## CO2 (space group P4_2/mnm, #136), under 4 GPa pressure
HSE06+D3 results
unit cell dimension a: 3.975 Å
lattice parameter c: 4.487 Å
ρ: 2.062 g/cm³
mean nearest-neighbour distance: 1.160 Å
experiment: CO2 (solid, Pa-3) at ambient pressure: density = 1.627 g/cm³ (143 K)

## Ca2NbN3 (space group C2/c, #15), (010)-plane biaxial strain: -2%
r²SCAN results
unit cell dimension a: 5.794 Å
cell length b: 10.79 Å
lattice parameter c: 11.79 Å
ρ: 3.887 g/cm³
mean nearest-neighbour distance: 2.065 Å
d_min(Nb–first shell): 1.868 Å

## orthorhombic perovskite BaTiO3
GGA-PBEsol results
unit cell dimension a: 3.956 Å
cell length b: 5.673 Å
lattice parameter c: 5.695 Å
ρ: 6.058 g/cm³
mean nearest-neighbour distance: 2.068 Å
experiment: a = 3.99, b = 5.669, c = 5.682 Å (diffraction, on the paper's own axes); BaTiO3 (phase II): density = 6.02 g/cm³ (calculated density, as from X-ray cell)

## SnZrO3 (space group Amm2), +1% biaxial strain in the (010) plane
HSE06 results
unit cell dimension a: 4.105 Å
cell length b: 5.854 Å
lattice parameter c: 6.095 Å
ρ: 5.848 g/cm³
mean nearest-neighbour distance: 2.047 Å
d_min(O–first shell): 2.000 Å

## ordered In0.25Ga0.75S (space group R3m, #160), under 2 GPa pressure
r2SCAN+D3(BJ) results
unit cell dimension a: 3.614 Å
lattice parameter c: 45.72 Å
ρ: 4.357 g/cm³
mean nearest-neighbour distance: 2.364 Å
d_min(Ga–first shell): 2.329 Å
first-shell Ga bond distance (max.): 2.592 Å

## NbWRu2Ni4Si10 (space group C2, #5), under 4.5 GPa pressure
r²SCAN results
unit cell dimension a: 5.524 Å
cell length b: 16.48 Å
lattice parameter c: 5.522 Å
ρ: 6.572 g/cm³
mean nearest-neighbour distance: 2.354 Å
d_min(W–first shell): 2.429 Å

## Bi4SnTe4 (space group C2/m, #12)
r²SCAN results
unit cell dimension a: 14.99 Å
cell length b: 4.463 Å
lattice parameter c: 11.06 Å
ρ: 7.570 g/cm³
mean nearest-neighbour distance: 3.044 Å
β (conventional cell): 119.7 deg
experiment: Bi4SnTe4 (trigonal): density = 8.055 g/cm³ (calculated from X-ray lattice parameters)

## Mn5B2Si (space group I4/mcm)
GGA-PBEsol results
unit cell dimension a: 5.499 Å
lattice parameter c: 10.13 Å
ρ: 7.032 g/cm³
mean nearest-neighbour distance: 2.109 Å
experiment: a = 5.61, c = 10.44 Å (powder)

## ordered Mg0.8Zn0.2Te (space group R-3m, #166)
r²SCAN results
unit cell dimension a: 4.173 Å
lattice parameter c: 51.20 Å
ρ: 5.164 g/cm³
mean nearest-neighbour distance: 2.943 Å

## B-Ta2O5 (space group C2/c)
HSE06 results
unit cell dimension a: 12.82 Å
cell length b: 4.875 Å
lattice parameter c: 5.536 Å
ρ: 8.724 g/cm³
mean nearest-neighbour distance: 1.890 Å
β (conventional cell): 103.5 deg
experiment: a = 12.785, b = 4.854, c = 5.528 Å (X-ray powder diffraction, on the paper's own axes); Ta2O5 (rhombic): density = 8.2 g/cm³

## Co3GeSi (space group Cmcm), no spin
GGA-PBEsol results
unit cell dimension a: 2.802 Å
cell length b: 11.60 Å
lattice parameter c: 7.134 Å
ρ: 7.946 g/cm³
mean nearest-neighbour distance: 2.288 Å

## Ta3W2Mo3 (space group Immm, #71), ε_[010] = +2.4%, uniaxial
r²SCAN results
unit cell dimension a: 3.188 Å
cell length b: 4.634 Å
lattice parameter c: 18.01 Å
ρ: 14.96 g/cm³
mean nearest-neighbour distance: 2.720 Å
d_min(W–first shell): 2.676 Å